We ran PBEsol on Fe6CoPtNi4 in Amm2 and found that its lattice constant a is 2.541 Å, its lattice constant b is 5.040 Å, its lattice constant c is 21.15 Å, its density is 10.10 g/cm³ and its mean distance to the nearest neighbour is 2.474 Å. When copper(II) hexafluorozirconate in R$\bar{3}$ is calculated with r2SCAN, the lattice constant a is 5.254 Å, the lattice constant c is 14.05 Å, the density is 3.986 g/cm³ and the mean distance to the nearest neighbour is 2.005 Å. When CuGaP$_{2}$Se$_{6}$ in P$\bar{3}$1c is calculated with r2SCAN+D3(BJ), the lattice constant a is 6.241 Å, the lattice constant c is 13.18 Å, the density is 4.999 g/cm³ and the mean distance to the nearest neighbour is 2.283 Å. When AgHF2 in P63/mmc (+0.8% biaxial strain in the (0001) plane) is calculated with HSE06, the lattice constant a is 3.847 Å, the lattice constant c is 9.233 Å, the density is 4.121 g/cm³, the mean distance to the nearest neighbour is 1.477 Å, the shortest distance from F to its first shell of neighbours is 1.131 Å and the longest distance from F to its first shell of neighbours is 1.131 Å. As measured, Ag2As2Ba (I4/mmm) at ambient pressure has a = 4.603, c = 10.867 Å (295 K, diffraction). We ran r2SCAN on Ag$_{2}$As$_{2}$Ba in I4/mmm (under an applied pressure of 4 GPa) and found that its lattice constant a is 4.484 Å, its lattice constant c is 11.07 Å, its density is 7.504 g/cm³, its mean distance to the nearest neighbour is 2.782 Å, its shortest distance from Ag to its first shell of neighbours is 2.692 Å and its longest distance from Ag to its first shell of neighbours is 2.692 Å. We ran HSE06 on Ag$_{2}$KRbTe$_{2}$ in P$\bar{3}$m1 and found that its lattice constant a is 4.814 Å, its lattice constant c is 10.12 Å, its density is 4.868 g/cm³ and its mean distance to the nearest neighbour is 3.103 Å. We ran r2SCAN on InNi$_{3}$S$_{2}$Sn in R$\bar{3}$m (-1.5% (0001) biaxial strain) and found that its lattice constant a is 5.316 Å, its lattice constant c is 13.47 Å, its density is 7.158 g/cm³, its mean distance to the nearest neighbour is 2.318 Å, its shortest distance from In to its first shell of neighbours is 2.719 Å and its longest distance from In to its first shell of neighbours is 2.719 Å. We ran r2SCAN on Al$_{4}$As$_{3}$InN$_{2}$ in I$\bar{4}$m2 and found that its lattice constant a is 3.710 Å, its lattice constant c is 25.71 Å, its density is 4.464 g/cm³ and its mean distance to the nearest neighbour is 2.192 Å. We ran HSE06 on Ca$_{4}$SeSr$_{2}$Te$_{5}$ in C2/m and found that its lattice constant a is 7.860 Å, its lattice constant b is 13.62 Å, its lattice constant c is 7.855 Å, its density is 4.408 g/cm³, its mean distance to the nearest neighbour is 3.141 Å and its β of the conventional cell is 109.5 °. When AgIn$_{4}$Ni$_{7}$ in Imm2 (under an applied pressure of 10 GPa) is calculated with r2SCAN, the lattice constant a is 4.253 Å, the lattice constant b is 10.33 Å, the lattice constant c is 7.380 Å, the density is 10.02 g/cm³, the mean distance to the nearest neighbour is 2.466 Å and the shortest distance from Ni to its first shell of neighbours is 2.370 Å. Measurements on TeO2 (Pbca) find a = 5.464, b = 5.607, c = 12.035 Å (diffraction, on the paper's own axes). Measurements on unstrained TeO2 (tellurite, Pbca) find a density of 5.9 g/cm³. When β-tellurium dioxide (-3% (001) biaxial strain) is calculated with HSE06+D3, the lattice constant a is 5.303 Å, the lattice constant b is 5.422 Å, the lattice constant c is 12.66 Å, the density is 5.823 g/cm³, the mean distance to the nearest neighbour is 1.896 Å and the shortest distance from Te to its first shell of neighbours is 1.893 Å. We ran r2SCAN on Hf3Ti3Ge2Si in P-62m and found that its lattice constant a is 7.004 Å, its lattice constant c is 3.694 Å, its density is 9.018 g/cm³ and its mean distance to the nearest neighbour is 2.660 Å. We ran r2SCAN+rVV10 on Bi$_{2}$Ge$_{3}$Se$_{6}$ in R3m (under an applied pressure of 1.5 GPa) and found that its lattice constant a is 3.933 Å, its lattice constant c is 60.61 Å, its density is 6.810 g/cm³, its mean distance to the nearest neighbour is 2.730 Å, its shortest distance from Se to its first shell of neighbours is 2.598 Å and its longest distance from Se to its first shell of neighbours is 3.094 Å. We ran HSE06+D3 on Br$_{2}$I$_{6}$NbTa in C2 ([010] axis strained uniaxially by +0.75%) and found that its lattice constant a is 13.40 Å, its lattice constant b is 7.578 Å, its lattice constant c is 9.446 Å, its density is 5.471 g/cm³, its mean distance to the nearest neighbour is 2.673 Å and its shortest distance from I to its first shell of neighbours is 2.677 Å. When MoTa$_{3}$W$_{2}$ in Cmmm (+1% (100) biaxial strain) is calculated with r2SCAN, the lattice constant a is 4.515 Å, the lattice constant b is 13.80 Å, the lattice constant c is 6.509 Å, the density is 16.48 g/cm³, the mean distance to the nearest neighbour is 2.781 Å and the shortest distance from W to its first shell of neighbours is 2.781 Å. When InSb4Te7 in P-3m1 (+0.8% biaxial strain in the (0001) plane) is calculated with r2SCAN+D3(BJ), the lattice constant a is 4.322 Å, the lattice constant c is 23.93 Å, the density is 6.415 g/cm³, the mean distance to the nearest neighbour is 3.041 Å, the shortest distance from Te to its first shell of neighbours is 3.010 Å and the longest distance from Te to its first shell of neighbours is 3.179 Å.